First-principles data

NaMn$_3$O$_6$(010) surface [C2/m], 8.4 Å thick layer
functional: r2SCAN
largest on-site spin moment: 3.288 μ_B

Rb$_2$CoI$_4$ [P2$_1$/m]
functional: r2SCAN
largest on-site spin moment: 2.490 μ_B

Sr$_3$Fe$_2$O$_7$ [I4/mmm]
functional: HSE06
largest on-site spin moment: 3.617 μ_B
expt.: ordered moment 3.58 μB (for Fe, give or take 0.11, the in-plane moment of an elliptical helix, smaller along c, at 10 K, by neutron diffraction, on a single crystal)

SnH$_2$F$_2$ [P2$_1$], In substitutional on Sn, 1/6 substitution
functional: rVV10
remark: doubtful: differences from other cells or methods may come from unequal k-meshes, smearings or other settings
largest on-site spin moment: 0.191 μ_B

RbVBr$_3$ [P6$_3$/mmc]
functional: PBEsol
largest on-site spin moment: 2.476 μ_B
expt.: ordered moment 1.5 μB (hexagonal, for V, extrapolated to 0 K)

C2MnO6 [R-3], 2D form, 2L
functional: MS-B86bl
largest on-site spin moment: 2.799 μ_B

CoC$_4$N$_2$H$_8$O$_4$ [C2/m], two-dimensional crystal, 2-layer slab
functional: r²SCAN+D3(BJ)
largest on-site spin moment: 2.647 μ_B

Tl$_2$MnSnTe$_4$(100) surface [I-42m], 4.2 Å thick layer
functional: HSE06
remark: not the ground state
largest on-site spin moment: 4.647 μ_B

chromium diarsenide [Pnn2]
functional: LDA
largest on-site spin moment: 2.493 μ_B

HfFe$_2$Ge(110) surface [Fm-3m], 4.2 Å thick layer
functional: LDA+SOC
largest on-site spin moment: 0.657 μ_B
magnitude of the largest atomic orbital magnetic moment: 0.041 μ_B

ThCrS$_3$(001) surface [Pnma], 11.7 Å thick layer
functional: HSE06
remark: not the ground state
largest on-site spin moment: 3.393 μ_B

Mo2VSe5Te [Cm]
functional: HSE12s
largest on-site spin moment: 1.621 μ_B

nickel cyanamide [Cmcm]
functional: LDA
largest on-site spin moment: 1.067 μ_B

CsCeS$_2$(11-20) surface [R-3m], 4.2 Å thick layer
functional: HSE06
largest on-site spin moment: 0.982 μ_B

Ti$_2$VSn$_2$S$_{10}$ [C2/m], two-dimensional crystal, 2-layer slab
functional: HSE06+D3(BJ)
largest on-site spin moment: 1.067 μ_B

Cs$_2$MnSnTe$_4$(001) surface [Fddd], 19.0 Å thick layer
functional: HISS
largest on-site spin moment: 4.599 μ_B